Computed values

Experiment gives unstrained TiSe2 (1T, normal state (1x1x1), P-3m1) a band gap of 0.08 eV (300 K, ARPES).
Task: estimate the HSE06+D3(BJ) result for 1T-titanium(IV) selenide (under uniaxial strain of -2.4% in the [1-100] direction).
Answer: calculated band gap 0.0 eV

Task: estimate the r2SCAN+D4 result for CsRb5Au2Br4 (C2/m, monoclinic) (-1.5% equibiaxial strain in (001), other strain components zero).
Answer: energy relative to the unstrained cell 1.763 meV/atom and mean in-plane stress, positive in tension -0.460 GPa

Task: estimate the DFT-PBEsol result for AcHgO6I (P312, trigonal) (+3% equibiaxial strain in (10-10), other strain components zero).
Answer: energy relative to the unstrained cell 18.36 meV/atom and mean in-plane stress, positive in tension 5.881 GPa

Q: What does r2SCAN+D3(BJ)-ATM give for CsSrH2F (P4/mmm, tetragonal) (under 1.5 GPa pressure)?
A: The static permittivity is 13.

Q: What does r2SCAN+SOC give for TiNbAlC (P-3m1)?
A: The volume is 14 Å³ per atom.

Task: estimate the DFT-PBEsol result for In3Al2N5 (R3m, rhombohedral).
Answer: volume 13 Å³ per atom

Experiment gives La2O2Te (I4/mmm) a = 4.113, c = 13.08 Å (diffraction).
Task: estimate the DFT-r2SCAN result for La2O2Te (I4/mmm).
Answer: lattice constant a 4.128 Å, lattice constant c 13.14 Å, density 6.486 g/cm³, mean distance to the nearest neighbour 2.626 Å, shortest distance from Te to its first shell of neighbours 3.591 Å and longest distance from Te to its first shell of neighbours 4.481 Å

Task: estimate the SevenNet-0 (machine-learned potential) result for KSrTi2O6 (P4/mmm, tetragonal).
Answer: volume 12 Å³ per atom

Q: What does DFT-r2SCAN give for ScNbCo4 (F-43m) (-1% biaxial strain in the (110) plane)?
A: The density is 8.287 g/cm³, the mean distance to the nearest neighbour is 2.479 Å, the shortest distance from Nb to its first shell of neighbours is 2.748 Å, the longest distance from Nb to its first shell of neighbours is 2.908 Å and the strain normal to the (110) plane is 0.801 %.

Q: What does PBEsol+DMFT give for Ni5SiAs (P4/mmm, tetragonal) (under uniaxial strain of +0.5% in the [001] direction)?
A: The largest lasting moment of a d shell in the paramagnet is 0.059 μB, the largest instantaneous moment of a d shell is 0.997 μB and the mass enhancement of the quasiparticles is 1.329.

Task: estimate the DFT-PBEsol result for Cd2Y (Fd-3m, cubic) (lattice parameters set to Mg2Y values).
Answer: resistivity at 300 K 64 μΩ cm

Task: estimate the DFT-r2SCAN result for CoTeO (P4/nmm, tetragonal).
Answer: net moment 0.9 μB per atom